Formula & Symmetry & Case & measured & Theory & Remark & Result \\
\hline
SnSi₂O₆ & C2 & - & - & AM05 & - & mean atomic volume 13.9 Å^3/atom \\
ScBi₂AlO₆ & R3̄ & - & - & DFT (LDA) & - & computed smallest direct gap 2.594 eV \\
Ge₃Si & R3m & - & - & DFT-PBE & - & unit-cell edge length a 4.022 Å; length of lattice vector c 19.70 Å; calculated density 4.441 g/cm^3; mean nearest-neighbour distance 2.446 Å; minimum first-shell distance around Ge 2.430 Å; longest center-to-vertex distance in the Ge coordination polyhedron 2.496 Å \\
As2Se3 & - & sheet & - & DFT-r2SCAN & doubtful: it includes the strain energy of another functional's geometry & ΔHf -0.02 eV/atom \\
GeSiC2 & P-6m2 & +0.5% uniaxial strain along [0001] & - & PBE+D3(BJ) & without LO-TO splitting & highest Γ-point phonon frequency 920 cm⁻¹ \\
HfTa₅C₆ & P3̄m1 & - & - & PET-OMAD-S (machine-learned potential) & - & C44 214.3 GPa; νH 0.265; polycrystalline longitudinal elastic wave velocity vl 5.973 km/s; polycrystalline transverse sound velocity 3.375 km/s; Debye temperature derived from elastic moduli 500.7 K \\
Ba₂FeTaO₆ & Fm3̄m & - & - & DFT-PBEsol & - & mean atomic volume 13.2 Å^3/atom \\
L12 ScPt₃ & - & - & volume 15.50 Å³/atom (diffraction) & DFT-PBE & - & mean atomic volume 16.1 Å^3/atom \\